Calculated properties

When BrGeI in Pnma, #62 is calculated with r2SCAN+rVV10, the static dielectric constant κ is 52.8.
When BaSi6 (barium silicide) in C2/m, #12 is calculated with r2SCAN+rVV10, the volumetric mass density is 3.28 g/cc, the formation energy ΔE_cp relative to the most competing phases is 73 meV atom⁻¹, the cohesive energy is 4.57 eV per atom and the D(E_F) is 0.06 per eV per atom.
We ran at 0 K, r2SCAN on orthorhombic Naples yellow in Ima2, #46 and found that its largest clamped electro-optic coefficient is 2.15 pm/V, its maximum clamped electro-optic figure of merit n³r is 24.3 pm/V and its maximum ratio of clamped n³r to the dielectric constant in the field direction is 1.08 pm/V.
When Tl2BaS2 (thallium barium sulfide) in R-3m, #166 is calculated with r2SCAN+rVV10, the total magnetic moment per atom is 0.00 μB per atom.
When ScPS4 in P-1 is calculated with the Bethe-Salpeter equation (on r2SCAN's bands), the BSE binding energy of the lowest singlet exciton is 0.480 eV and the exciton singlet–triplet splitting is 82.2 meV.
When SrMgH4 (strontium magnesium hydride) in Cmc2_1, #36 is calculated with HSE, the theoretical min. direct gap is 4.25 eV.
We ran r²SCAN on Cd3BeTe4 in P-43m and found that its volume per atom is 31.7 Å^3/atom.
When As4Cd2SiSn in I-4, #82 is calculated with r2SCAN+rVV10, the total magnetic moment per atom is 0.00 μB per atom.
We ran r²SCAN on LiRhSi4 (lithium rhodium silicide) in I4/mcm, #140 and found that its volumetric mass density is 4.44 g/cc, its cohesive energy is 4.56 eV per atom and its D(E_F) is 0.08 per eV per atom.
We ran r2SCAN+rVV10 on Na2UO4 in Cmmm and found that its heat of formation is -2.76 eV per atom. In experiments on Na2UO4 (Pbam), the formation enthalpy is -2.798 eV/atom (298.15 K, solution calorimetry).
We ran r2SCAN, from the optical spectrum on Ca2ThS3 (calcium thorium sulfide) in P-3m1, #164 and found that its intraband plasma energy ħω_p is 1.94 eV.
We ran GGA-PBEsol on epsilon-hafnium dihydride and found that its lowest principal resistivity ρ_min at 300 K (phonon scattering only) is 11.76 μΩ-cm, its ratio of the largest to the smallest principal resistivity is 1.02 and its electrical resistivity of a square nanowire 8 nm wide at 300 K is 32.0 μΩ-cm.
When Ba2FHSi2 in Amm2, #38 is calculated with r²SCAN, the heat of formation is -1.33 eV per atom.
When Th3RuAl3Si2 (thorium ruthenium aluminum silicide) in P-62m, #189 is calculated with r²SCAN, the lowest principal value of ρ_e-ph at 300 K from the r2SCAN functional is 51.26 μΩ-cm, the r2SCAN electrical resistivity anisotropy ratio (max/min) is 1.38, the electrical resistivity due to phonon scattering at 77 K, calculated with Ziman's formula and the r2SCAN functional is 9.65 μΩ-cm, the phonon-limited (1/ρ)(dρ/dT) at T = 300 K is 0.37 % per K, the Drude relaxation time at 300 K (r2SCAN) is 8.4 fs and the ħω_p (r²SCAN) is 3.05 eV.
We ran DD-r2SCANH with spin-orbit coupling on potassium metagallate in Pna2_1, #33 and found that its theoretical bandgap is 6.78 eV.
We ran GGA-PBEsol on Pd4Al5Si3 (palladium aluminum silicide) in P-43m, #215 (wavelength: 585, thickness: 10) and found that its polarization contrast in reflectance at 585 nm is 0 points.